DFT results

Crystal, Symmetry, lab value, Theory, Atomic volume [Å³ per atom]
IrO6Sc3, #148, -, HSE06, 11.7
NbSe5, C2/m, -, rev-vdW-DF2, 23.4
Rh4Zn3As, P4/mmm, -, r2SCAN, 13.4
MgZnTeSe, R3m, -, HSE06, 27.9
Hf2La2O7 pyrochlore, -, -, r2SCAN+rVV10, 14.1
GeLa2MgO6, #148, -, r2SCAN+rVV10, 11.6
CuF6Pt, #2, -, r2SCAN+U, 12.1
monoclinic double perovskite NbO6Sr2Y, -, "volume = 14.05 Å³/atom (293 K, diffraction)", r2SCANh, 14.0
Mo5Nb6Ru, #71, -, r2SCAN, 16.5
ThAl2, Fd-3m, ThAl2 (P6/mmm): volume = 23.13 Å³/atom (diffraction), r2SCAN, 21.6
CuS2Sb, #62, volume = 20.70 Å³/atom (diffraction), HSE06+D3, 19.7
Al2GeTe, #122, -, HSE06+D3, 25.7